Simulation summary

- TaTiSiGe (space group Pm): PET-OMat-S (machine-learned potential) (remark: without LO-TO splitting) highest optical phonon frequency at Γ 380 cm^-1
- NaInSe2 (space group R-3m), uniaxially strained by -1.2% along [1-100]: revPBE+D3(BJ) (remark: without LO-TO splitting) highest optical phonon frequency at Γ 218 cm^-1
- MnPd5Ni6 (space group P4/mmm): MACE-MPA-0 (machine-learned potential) (remark: without LO-TO splitting) highest optical phonon frequency at Γ 234 cm^-1
- Sr2TiCoO6 (space group P4/mmm): CHGNet 0.3.0 (machine-learned potential) (remark: without LO-TO splitting) highest optical phonon frequency at Γ 604 cm^-1
- AlPO4 (space group I-4): MACE-MPA-0 (machine-learned potential) (remark: without LO-TO splitting) highest optical phonon frequency at Γ 1084 cm^-1
- HfZrTiO6 (space group P3m1): MACE-MPA-0 (machine-learned potential) (remark: without LO-TO splitting) highest optical phonon frequency at Γ 632 cm^-1
- Cd2SSe (space group P3m1), -4.5% biaxial strain parallel to (0001): MACE-MPA-0 (machine-learned potential) (remark: without LO-TO splitting) highest optical phonon frequency at Γ 260 cm^-1
- RuB2 (space group Pmmn), +1% uniaxial strain along [001]: DFT-PBEsol (remark: without LO-TO splitting) highest optical phonon frequency at Γ 841 cm^-1
- AuScZn2 (space group Fm-3m): PET-MAD-S 1.6 (machine-learned potential) (remark: without LO-TO splitting) highest optical phonon frequency at Γ 249 cm^-1
- CdZnSeTe (space group R3m): DFT-PBEsol (remark: without LO-TO splitting) highest optical phonon frequency at Γ 194 cm^-1
- PtOS (space group P3m1): vdW-DF (remark: without LO-TO splitting) highest optical phonon frequency at Γ 424 cm^-1
- rutile WO2: PW91 (remark: without LO-TO splitting) highest optical phonon frequency at Γ 714 cm^-1
- chalcopyrite AgAlSe2, -1.5% biaxial strain parallel to (100): DFT-PBE (remark: without LO-TO splitting) highest optical phonon frequency at Γ 349 cm^-1
- K3ClI2 (space group P-3m1), -2.4% biaxial strain parallel to (11-20): DFT-r2SCAN (remark: without LO-TO splitting) highest optical phonon frequency at Γ 161 cm^-1
- WN2 (space group P-6m2), +1% uniaxial strain along [1-100]: DFT-PBEsol (remark: without LO-TO splitting) highest optical phonon frequency at Γ 1088 cm^-1
- Mg2ZnO3 (space group P-3m1): AM05+U (remark: without LO-TO splitting) highest optical phonon frequency at Γ 625 cm^-1
- Al2PAs (space group R3m): SevenNet-l3i5 (machine-learned potential) (remark: without LO-TO splitting) highest optical phonon frequency at Γ 401 cm^-1
- zinc-blende GaN (space group F-43m): optB88-vdW (remark: without LO-TO splitting) highest optical phonon frequency at Γ 528 cm^-1; vs experiment: highest zone-centre phonon 552 cm⁻¹
- In4PAsSb2 (space group P3m1): DFT-PBEsol (remark: without LO-TO splitting) highest optical phonon frequency at Γ 298 cm^-1
- wurtzite AlN (space group P6_3mc), uniaxially strained by +2.4% along [11-20]: DFT-PBEsol (remark: without LO-TO splitting) highest optical phonon frequency at Γ 709 cm^-1; vs experiment: AlN (F-43m): highest zone-centre phonon 646 cm⁻¹ (film, infrared spectroscopic ellipsometry)
- TiNiSi2 (space group P4/mmm), +3% biaxial strain in the (001) plane: DFT-PBEsol (remark: without LO-TO splitting) highest optical phonon frequency at Γ 396 cm^-1
- GeSn2N4 (space group P2_1/m), [100]–[010] shear strain: +3.6%: DFT-PBEsol (remark: without LO-TO splitting) highest optical phonon frequency at Γ 832 cm^-1
- ThIrCd (space group P-62m): DFT-PBEsol (remark: without LO-TO splitting) highest optical phonon frequency at Γ 176 cm^-1
- Zr4Ir7Co (space group C2/m): PET-OMat-S (machine-learned potential) (remark: without LO-TO splitting) highest optical phonon frequency at Γ 270 cm^-1
- B4Sb3P (space group P-43m): DFT-r2SCAN (remark: without LO-TO splitting) highest optical phonon frequency at Γ 674 cm^-1
- InGaPSb (space group P3m1): PET-OMat-S (machine-learned potential) (remark: without LO-TO splitting) highest optical phonon frequency at Γ 309 cm^-1
- Sc3Ga3AlN7 (space group Cm): PET-MAD-S 1.6 (machine-learned potential) (remark: without LO-TO splitting) highest optical phonon frequency at Γ 724 cm^-1
- PbTiO2Se (space group P4/mmm): DFT-PBE (remark: without LO-TO splitting) highest optical phonon frequency at Γ 357 cm^-1
- CsPbCl2Br perovskite (space group P4/mmm): PBEsol+D3(BJ) (remark: without LO-TO splitting) highest optical phonon frequency at Γ 150 cm^-1
- wurtzite CdSe: Stillinger-Weber (force field) (remark: without LO-TO splitting) highest optical phonon frequency at Γ 260 cm^-1
- rock-salt MgS, +2.25% biaxial strain in (111), no Poisson relaxation: DFT-PBEsol (remark: without LO-TO splitting) highest optical phonon frequency at Γ 213 cm^-1; vs experiment: unstrained MgS (Fm-3m): highest zone-centre phonon 240 cm⁻¹ (infrared spectroscopy)
- Li2SbBiO6 (space group R3): PET-OMAD-S+D3(BJ) (machine-learned potential) (remark: without LO-TO splitting) highest optical phonon frequency at Γ 611 cm^-1